First-principles data

| crystal | space group | case | method | remark | result | experiment |
|---|---|---|---|---|---|---|
| BaPtGe$_3$ | I4mm | - | DFT-r2SCAN | - | cell volume per atom 21.6 Å^3/atom | volume 21.31 Å³/atom (293 K, diffraction) |
| laughing gas | Pnma | external pressure of 6 GPa | DD-RSH-CAM | - | calculated VBM–CBM gap 10.05 eV | - |
| ordered Pb$_2$ZnSe$_{1.5}$Te$_{1.5}$ | C2/m | - | DFT-r2SCAN | doubtful | harmonic average of the effective mass of holes over crystal directions 0.228 m_e | - |
| Ce$_2$PdIn$_8$ | P4/mmm | external pressure of 2 GPa | DFT-PBEsol | - | calculated VBM–CBM gap 0.00 eV | Ce2PdIn8 (P4/mmm) at ambient pressure: band gap 0 eV (a metal, no gap) |
| Al$_2$Cu | I4/mmm | - | N12-SX | - | calculated VBM–CBM gap 0.00 eV | Al2Cu (Al2Cu type, I4/mcm): band gap 0 eV (a metal, no gap) |
| MoPt3 | R-3m | - | DFT-PBEsol | - | formation energy -0.19 eV/atom | - |
| Nb3Au2 | I4/mmm | - | DFT-HSE06 | - | formation energy -0.19 eV/atom | - |
| Fe$_3$PtNi$_{12}$ | P4/mmm | - | PET-OMat-S (machine-learned potential) | - | cell volume per atom 11.3 Å^3/atom | - |
| RbMg$_4$Bi$_3$ | P4/mmm | - | DFT (LDA) | - | cell volume per atom 31.1 Å^3/atom | - |
| MgLa2ZrO6 | R-3 | +0.5% biaxial strain in the (0001) plane | DFT-HSE06 | - | cell length a 5.767 Å; lattice parameter c 13.73 Å; crystal density 6.163 g cm⁻³; average nearest-neighbor distance 2.139 Å; minimum first-shell distance around O 2.083 Å; first-shell O bond distance (max.) 2.090 Å | - |
| ordered Al$_{0.25}$In$_{0.75}$Br$_3$ | C2 | +1.6% biaxial strain parallel to (100) | r2SCAN+D3(BJ) | - | E$_{strained}$ − E$_{unstrained}$ 2.476 meV atom⁻¹; half-trace of the in-plane stress tensor (compression negative) 0.859 GPa | - |
| RuPd$_3$Pt$_2$Si$_3$ | Amm2 | - | BEEF-vdW | - | density of states within about 0.2 eV of the Fermi energy 0.524 states/eV per atom | - |
| Ag$_3$SnF$_7$ | R3m | - | BEEF-vdW | - | calculated VBM–CBM gap 1.01 eV | - |
| Ru$_2$CuAl$_6$ | C2/m | uniaxially strained by +1.2% along [100] | vdW-DF-cx | - | calculated VBM–CBM gap 0.00 eV | - |
| Pd$_9$NiCu$_2$ | P4/mmm | - | PET-OMat-S (machine-learned potential) | - | bulk modulus K 163 GPa | - |
| LuInSn$_2$ | P4/nmm | +4.5% shear, axes [110] and [001] | r2SCAN-L | - | calculated VBM–CBM gap 0.00 eV | - |
| LuCo$_2$In | Pmma | - | DFT-PBEsol | - | formation energy -0.26 eV/atom | - |
| BaAuSn$_3$ | I4mm | under biaxial strain of -3% in the (001) plane, other dimensions fixed | DFT-HSE06 | - | density of states within about 0.2 eV of the Fermi energy 0.187 states/eV per atom | - |
| Ge5H10N2Te2 | C2/c | at 6 GPa | DFT-HSE06 | - | electron effective mass 0.61 m_e | - |
| Ti4W5 | P-3m1 | -2% biaxial strain in the (10-10) plane | DFT-r2SCAN | - | calculated VBM–CBM gap 0.00 eV | - |
| AuIn3Bi3 | Fmm2 | on the lattice of CuIn3Bi3 | DFT-PBEsol | - | average nearest-neighbor distance 3.106 Å; mean bond length between the Au site and its 12 nearest neighbours 3.108 Å | - |
| YScCTe | P63mc | - | PET-OMAD-S (machine-learned potential) | - | bulk modulus K 95 GPa | - |
| Cs2RbKCd4P4 | C2/m | - | DFT-r2SCAN | - | harmonic average of the effective mass of holes over crystal directions 0.136 m_e | - |
| calcium titanium sulfide | Pm$\bar{3}$m | - | WC | - | lowest ω$_{opt}$(Γ) (< 0 if imaginary) -105.2 1/cm | - |